crystal & symmetry & system & theory & calculated minimum direct band gap [eV] & lab value \\
\hline
InGaN2 & R3m & +1% uniaxial strain along [0001] & HSE06@PBE & 1.128 & In0.5Ga0.5N (alloy, wurtzite, P63mc): band gap = 1.75 eV (film, 295 K, optical absorption) \\